Computed values

CsCdF3 (space group R-3m), Ca substituting for Cs, under +3% of biaxial strain in the (111) plane (on the ordered crystal's own axes), 1 in 8 by revPBE => calculated largest energy gap near the Fermi level 3.094 eV, calculated HOMO-LUMO energy gap ΔE$_{HL}$ 0.000 eV
Li$_{3}$PO$_{4}$ (lithium phosphate) (space group P$\bar{4}$3n, no. 218) by RPBE => calculated largest energy gap near the Fermi level 5.932 eV, calculated HOMO-LUMO energy gap ΔE$_{HL}$ 5.932 eV; vs experimental value: Li3PO4 (γ, Pnma): band gap 8.0 eV (single crystal)
InAl$_{2}$N$_{3}$ (space group Cm, no. 8), O$_{N}$ center (site 2 of 6), 1 in every 18 substituted by r2SCAN+D3(BJ) => calculated largest energy gap near the Fermi level 1.887 eV, calculated HOMO-LUMO energy gap ΔE$_{HL}$ 0.000 eV
ordered Sn$_{0.75}$Ge$_{0.25}$O$_{2}$ (space group Cmmm, no. 65), neutral V$_{O}$ center (site 1 of 3), supercell size: 24 atoms by vdW-DF-C09 => calculated largest energy gap near the Fermi level 0.928 eV, calculated HOMO-LUMO energy gap ΔE$_{HL}$ 0.928 eV
ZrO$_{2}$ (zirconium dioxide) (space group Ccce, no. 68), Hf$_{Zr}$ center, +1.5% biaxial strain in the (110) plane, 1/8 doping by HSE => calculated largest energy gap near the Fermi level 5.697 eV, calculated HOMO-LUMO energy gap ΔE$_{HL}$ 5.697 eV; vs experimental value: undoped ZrO2 (phase not stated): band gap 5.7 eV (approximate)
Pb$_{2}$SnTiO$_{6}$ (space group R3m, no. 160), Sb$_{Pb}$ center (site 2 of 2), 1 in every 6 substituted by r²SCAN (remark: doubtful: the moment doesn't fit the electron count, so bands are partly filled on this k-mesh) => calculated largest energy gap near the Fermi level 2.483 eV, calculated HOMO-LUMO energy gap ΔE$_{HL}$ 0.000 eV
B1 sodium fluoride by HSE06@PBE => calculated largest energy gap near the Fermi level 8.520 eV, calculated HOMO-LUMO energy gap ΔE$_{HL}$ 8.520 eV; vs experimental value: band gap 11.9 eV
Cd3Se2Te (space group Cmc21), Sb substituting for Se, 1 in 12 by PBE0 (remark: doubtful) => calculated largest energy gap near the Fermi level 1.044 eV
Cd2ZnTe3 (space group P3m1), Hg substituting for Cd (site 1 of 2), 1 in 8 by HSE => calculated largest energy gap near the Fermi level 1.476 eV, calculated HOMO-LUMO energy gap ΔE$_{HL}$ 1.476 eV
Cu2O (space group Pn-3m), Zn substituting for Cu, 1 in 16 by LDA => calculated largest energy gap near the Fermi level 0.298 eV, calculated HOMO-LUMO energy gap ΔE$_{HL}$ 0.000 eV; vs experimental value: undoped Cu2O (Pn-3m): band gap 2.2 eV (direct)
ordered AgCl$_{0.5}$Br$_{0.5}$ (space group R$\bar{3}$m, no. 166), Pb$_{Ag}$ center, 1 in every 14 substituted by GGA-PBEsol => calculated largest energy gap near the Fermi level 1.004 eV, calculated HOMO-LUMO energy gap ΔE$_{HL}$ 0.000 eV
PbCdTe2 (space group R3m), Zn substituting for Cd, 1 in 7 by HSE (remark: doubtful: the k-points may have missed a band edge, or a crossing of bands) => calculated largest energy gap near the Fermi level 1.149 eV, calculated HOMO-LUMO energy gap ΔE$_{HL}$ 1.149 eV
ordered Hf$_{0.5}$Zr$_{0.5}$O$_{2}$ (space group Cmmm, no. 65), Cu$_{Zr}$ center, 1 in every 4 substituted by HSEsol => calculated largest energy gap near the Fermi level 4.135 eV, calculated HOMO-LUMO energy gap ΔE$_{HL}$ 0.000 eV
ZrTiO4 (space group Pc), neutral O interstitial, 24-atom cell by PBE0 => calculated largest energy gap near the Fermi level 5.048 eV, calculated HOMO-LUMO energy gap ΔE$_{HL}$ 5.048 eV; vs experimental value: undoped ZrTiO4 (alloy, Pbcn): band gap 3.65 eV (diffuse reflectance at room temperature)
ZnAl$_{2}$Se$_{2}$Te$_{2}$ (space group C2, no. 5), Si$_{Al}$ center (site 1 of 2), Si doping level: 10% by PBE0 => calculated largest energy gap near the Fermi level 1.150 eV, calculated HOMO-LUMO energy gap ΔE$_{HL}$ 0.967 eV, net μ$_{spin}$ per cell 1 μB, maximum atom-resolved spin moment 0.137 μB
GeSi5N8 (space group I-4) by r²SCAN => calculated largest energy gap near the Fermi level 4.112 eV, calculated HOMO-LUMO energy gap ΔE$_{HL}$ 4.112 eV
Zr$_{3}$S$_{2}$Se$_{4}$ (space group P$\bar{3}$m1, no. 164) by HSE06@PBE => calculated largest energy gap near the Fermi level 1.172 eV, calculated HOMO-LUMO energy gap ΔE$_{HL}$ 1.172 eV
ordered Sn$_{0.5}$Si$_{0.5}$C (space group P3m1, no. 156), neutral Sn$_{Si}$ center (site 3 of 3), supercell size: 36 atoms by HSE06@PBE => calculated largest energy gap near the Fermi level 1.915 eV, calculated HOMO-LUMO energy gap ΔE$_{HL}$ 1.915 eV
SnGe$_{4}$SiN$_{8}$ (space group Pm, no. 6), S$_{N}$ center (site 5 of 8), S doping level: 12.5% by GGA-PBEsol => calculated largest energy gap near the Fermi level 0.850 eV, calculated HOMO-LUMO energy gap ΔE$_{HL}$ 0.000 eV
Rb$_{3}$As$_{5}$O$_{9}$ (space group P31m, no. 157) by PBE+D4 => calculated largest energy gap near the Fermi level 3.065 eV, calculated HOMO-LUMO energy gap ΔE$_{HL}$ 3.065 eV
Mo$_{2}$S$_{2}$SeTe (space group P3m1, no. 156), neutral Se$_{S}$ center (site 1 of 2), 24-atom simulation cell, -3% equibiaxial strain parallel to (0001) by r2SCAN+rVV10 => calculated largest energy gap near the Fermi level 0.664 eV, calculated HOMO-LUMO energy gap ΔE$_{HL}$ 0.664 eV
ordered Hf$_{0.75}$Zr$_{0.25}$O$_{2}$ (space group Pmm2, no. 25), Ta$_{Hf}$ center (site 2 of 2), 1 in every 6 substituted by GGA-PBE => calculated largest energy gap near the Fermi level 3.878 eV, calculated HOMO-LUMO energy gap ΔE$_{HL}$ 0.000 eV
ScZnGaO$_{4}$ (space group R3m, no. 160) by LDA => calculated largest energy gap near the Fermi level 2.494 eV, calculated HOMO-LUMO energy gap ΔE$_{HL}$ 2.494 eV
ordered AlP$_{0.75}$Sb$_{0.25}$ (space group P1, no. 1), Ge$_{Al}$ center (site 1 of 4), 1 in every 16 substituted by GGA-PBEsol => calculated largest energy gap near the Fermi level 0.523 eV, calculated HOMO-LUMO energy gap ΔE$_{HL}$ 0.000 eV